Calculated properties

## trigonal MoW$_{3}$S$_{6}$Se$_{2}$ (P3m1), neutral W vacancy (site 2 of 3), relative to the pure elements, supercell of 36 atoms
PBE results
remark: doubtful: it includes the strain energy of another functional's geometry
defect formation energy: 4.76 eV

## CuPt-type GaInP$_{2}$
r²SCAN results
bulk modulus B$_{0}$: 75 GPa

## hexagonal MgKAs (P6$_{3}$mc), (11-20)-oriented surface, film 4.5 angstroms in thickness
PBEsol results
ionization potential (IP): 3.00 eV

## hexagonal diamond Si (P6$_{3}$/mmc), (0001)-oriented surface, 12.7 Å thick hydrogen-passivated film
PBE results
surface formation energy with respect to the bulk and H$_{2}$ molecules: 0.105 J m-2

## trigonal SnIn$_{2}$CdO$_{6}$ (P-3m1), Hg on the In site, 12.5% Hg doping
r2SCAN+D3(BJ) results
remark: doubtful
net magnetic moment of the simulation cell (spin only): 1 μ_B
largest local spin magnetic moment μ$_{spin}$: 0.147 μ_B

## 2H-WS$_{2}$ (P6$_{3}$/mmc), 2D sheet, 5-layer stack
rev-vdW-DF2 results
ionization potential (IP): 5.36 eV
expt.: WS2 (R3m): ionisation energy 5.74 eV (film, 1 layer)

## trigonal GaInCu$_{2}$O$_{4}$ (P-3m1), (10-10)-oriented surface, film 10.9 angstroms in thickness
rSCAN results
ionization potential (IP): 5.15 eV

## ZrN, film with its surfaces parallel to the (10-10) planes, approximately 8 Å thick, with Ta on the outermost Zr sites
PBEsol results
workfunction: 3.86 eV